Computed values

When hexagonal Ba3IrC3N3 (P63/m) is calculated with r2SCAN, the unit-cell edge length a is 9.264 Å, the cell parameter along the c axis is 5.794 Å, the calculated density is 5.261 g/cc, the mean nearest-neighbour distance is 1.753 Å and the minimum distance between any two atoms is 1.231 Å. In experiments on Ba3IrC3N3 (P63/m), a = 9.228, c = 5.788 Å (293 K, neutron powder diffraction). We ran r2SCAN on a substitutional gallium impurity at the zinc site (site 5 of 7) in trigonal ordered Cd0.125Zn0.875Te (P3m1) (1 in 21) and found that its unit-cell edge length a is 4.359 Å, its cell parameter along the c axis is 28.79 Å, its average distance from the impurity site to the 4 nearest atoms is 2.796 Å and its atomic volume change ΔΩ/Ω_0 is 0.812 %. When trigonal CaY3Pt8 (P3m1) is calculated with r2SCAN, the unit-cell edge length a is 5.421 Å and the cell parameter along the c axis is 8.826 Å. We ran r2SCAN on a substitutional gallium impurity at the mercury site (site 2 of 2) in monoclinic ordered Hg0.6Zn0.4Te (C2) (1 in 9) and found that its unit-cell edge length a is 14.24 Å, its lattice parameter b is 6.392 Å, its cell parameter along the c axis is 10.07 Å, its average distance from the impurity site to the 4 nearest atoms is 2.740 Å and its atomic volume change ΔΩ/Ω_0 is -0.059 %. We ran HSE06+D3 on a substitutional boron impurity at the carbon site (site 1 of 4) in orthorhombic AgC6F5 (Cmcm) (4.17% B) and found that its unit-cell edge length a is 10.13 Å, its lattice parameter b is 11.39 Å, its cell parameter along the c axis is 5.632 Å, its average distance from the impurity site to the 2 nearest atoms is 1.537 Å and its atomic volume change ΔΩ/Ω_0 is 0.834 %. We ran r2SCAN on cubic CoNiZn2 (Fm-3m) and found that its unit-cell edge length a is 5.688 Å. We ran HSE06 on a substitutional tellurium impurity at the magnesium site in bridgmanite (MgSiO3) (Pnma) (1 in 8) and found that its unit-cell edge length a is 4.971 Å, its lattice parameter b is 6.938 Å, its cell parameter along the c axis is 4.897 Å, its average distance from the impurity site to the 8 nearest atoms is 2.451 Å and its atomic volume change ΔΩ/Ω_0 is 4.458 %. When cubic ZrMnZn4 (F-43m) is calculated with r2SCAN, the unit-cell edge length a is 7.129 Å. We ran HSE06 on As substituting for P (site 5 of 5) in Ba2P7Br (P21/m) (1 in 28) and found that its unit-cell edge length a is 6.364 Å, its lattice parameter b is 6.949 Å, its cell parameter along the c axis is 11.98 Å, its average distance from the impurity site to the 2 nearest atoms is 2.267 Å and its atomic volume change ΔΩ/Ω_0 is 0.548 %. We ran r2SCAN on Ag substituting for Pd in PdAl (P213) (1 in 16) and found that its unit-cell edge length a is 4.875 Å, its average distance from the impurity site to the 13 nearest atoms is 2.818 Å and its atomic volume change ΔΩ/Ω_0 is 0.675 %. When Ca substituting for La in NaLaFeWO6 (P21) (1 in 4) is calculated with r2SCAN, the unit-cell edge length a is 5.506 Å, the lattice parameter b is 5.519 Å, the cell parameter along the c axis is 7.822 Å, the average distance from the impurity site to the 8 nearest atoms is 2.527 Å and the atomic volume change ΔΩ/Ω_0 is -1.660 %. We ran r2SCAN on a substitutional tantalum impurity at the hafnium site (9-fold site) in monoclinic Hf3CuGa3 (C2/m) (1 in 18) and found that its unit-cell edge length a is 9.981 Å, its lattice parameter b is 3.944 Å, its cell parameter along the c axis is 13.01 Å, its average distance from the impurity site to the 9 nearest atoms is 2.836 Å and its atomic volume change ΔΩ/Ω_0 is -0.650 %.